Simulation summary

Calculations on half-Heusler ZrNiSn [F-43m] with MACE-MPA-0+D3(BJ) (machine-learned potential) yield an incompressibility of 151 GPa.
Calculations on trigonal Sn<sub>2</sub>Si [P3m1] with PET-OMat-S (machine-learned potential) yield a Voigt–Reuss–Hill shear modulus of 26.58 GPa, an isotropic Young's modulus in the Voigt–Reuss–Hill (VRH) scheme of 66.36 GPa, an elastic stiffness constant C<sub>11</sub> of 82.04 GPa, an elastic stiffness constant C<sub>12</sub> of 25.92 GPa, an elastic stiffness constant C<sub>13</sub> of 22.06 GPa and an elastic stiffness constant C<sub>33</sub> of 91.70 GPa.
Calculations on rhombohedral LaFeS<sub>3</sub> [R3m] (6 GPa) with DFT (PBE) yield a mean atomic volume of 18.0 Å^3/atom.
With MACE-MPA-0 (machine-learned potential), we obtain for B5NP2As2 [R3m] a mean atomic volume of 11.5 Å^3/atom.
Calculations on monoclinic ZrGeSiO<sub>6</sub> [P2] with r2SCAN meta-GGA yield a lattice parameter along the a axis of 5.312 Å, a b of 6.124 Å, a lattice constant c of 5.650 Å, a ρ of 2.918 g cm⁻³, an average nearest-neighbour interatomic distance of 1.693 Å and a ∠(a, c) of the conventional cell of 116.9 deg.
With PET-OMat-S (machine-learned potential), we obtain for orthorhombic SnGe<sub>9</sub> [Imm2] a Voigt–Reuss–Hill shear modulus of 37.21 GPa and an isotropic Young's modulus in the Voigt–Reuss–Hill (VRH) scheme of 90.31 GPa.
Calculations on tetragonal CaIrSi<sub>3</sub> [I4mm] with DFT (PBEsol) yield a DOS within ~0.2 eV of E<sub>F</sub> of 0.381 states/eV per atom.
With PET-OMAD-S (machine-learned potential), we obtain for Ta5NbN6 [P-6] (+2.4% uniaxial strain along [11-20]) a mean atomic volume of 11.4 Å^3/atom.
Calculations on orthorhombic In<sub>3</sub>P<sub>2</sub>As [C222] with PET-OMat-S (machine-learned potential) yield a mean atomic volume of 27.5 Å^3/atom.
With DFT (PBEsol), we obtain for In2PAs [I-42d] (+2.4% biaxial strain in the (100) plane) a mean atomic volume of 27.3 Å^3/atom.
Calculations on rhombohedral Zn<sub>2</sub>SeTe [R3m] with Stillinger-Weber (force field) yield a mean atomic volume of 25.6 Å^3/atom.
Calculations on rhombohedral NaTiNBr [R3m] ((0001) in-plane biaxial strain of -1.5%) with DFT (PBEsol) yield a lattice parameter along the a axis of 3.260 Å, a lattice constant c of 20.14 Å, a ρ of 4.427 g cm⁻³, an average nearest-neighbour interatomic distance of 2.337 Å, a shortest N–neighbor distance in the first coordination shell of 2.015 Å and a maximum distance from N to its first-shell neighbors of 2.015 Å.
Calculations on tetragonal GeSi<sub>9</sub> [I-4m2] with SevenNet-l3i5 (machine-learned potential) yield a mean atomic volume of 20.7 Å^3/atom.
In the lab, Mo (Im-3m) shows a volume of 15.58 Å³/atom (diffraction). Calculations on bcc Mo with r2SCAN meta-GGA yield a mean atomic volume of 15.7 Å^3/atom.
As measured, unstrained SiC (3C (zinc blende), F-43m) has a highest zone-centre phonon of 797.5 cm⁻¹ (292 K, FTIR reflectance). With PET-OMat-S (machine-learned potential), we obtain for beta-SiC ((111) in-plane biaxial strain of -1%) (remark: without LO-TO splitting) a highest Γ-point phonon frequency of 799 1/cm.
Calculations on CoCuSnBi [P3m1] (on the lattice of AuCuSnBi) with DFT (PBE) yield a DOS within ~0.2 eV of E<sub>F</sub> of 0.832 states/eV per atom, an electron spin polarization in an energy window around E<sub>F</sub> of -22.11 % and a maximum site-projected spin moment of 0.617 Bohr magnetons.
Experimentally, HfRu (Pm-3m) has a formation enthalpy of -183.6 kJ/mol (calorimetry). With AM05, we obtain for B2 HfRu a heat of formation of -0.77 eV per atom.
Calculations on orthorhombic Fe<sub>3</sub>Co<sub>2</sub>Mn [Cmmm] with MACE-MPA-0 (machine-learned potential) yield a mean atomic volume of 11.5 Å^3/atom.
Calculations on orthorhombic SnGeO<sub>4</sub> [Pmn2<sub>1</sub>] ((001) in-plane biaxial strain of -0.8%) with DFT (PBEsol) yield a calculated energy gap of 0.48 eV.
With DFT (PBE), we obtain for tetragonal Tl<sub>2</sub>Cd<sub>2</sub>Cl<sub>3</sub>I<sub>3</sub> [P-4m2] an effective mass of electrons of 0.40 m₀.
Experimentally, LaS (Fm-3m) at ambient pressure has a volume of 24.24 Å³/atom (diffraction). With rSCAN, we obtain for rock-salt LaS [Fm-3m] (at 0.5 GPa) a mean atomic volume of 25.3 Å^3/atom.
With rev-vdW-DF2, we obtain for tetragonal GaAl<sub>2</sub>N<sub>2</sub>As [I-4m2] a calculated energy gap of 0.00 eV.
Experimentally, BaCd2As2 (P-3m1) has a = 4.513, c = 7.674 Å. Calculations on CaAl2Si2-type BaCd<sub>2</sub>As<sub>2</sub> [P-3m1] with DFT (PBE) yield a lattice parameter along the a axis of 4.595 Å, a lattice constant c of 7.779 Å, a ρ of 5.977 g cm⁻³ and an average nearest-neighbour interatomic distance of 2.894 Å.
With DFT (PBE), we obtain for monoclinic Cs<sub>3</sub>KAg<sub>2</sub>Sb<sub>2</sub> [Pm] (+3% biaxial strain parallel to (001), zero out-of-plane strain) an average nearest-neighbour interatomic distance of 3.323 Å, a shortest Cs–neighbor distance in the first coordination shell of 3.915 Å and a maximum distance from Cs to its first-shell neighbors of 4.892 Å.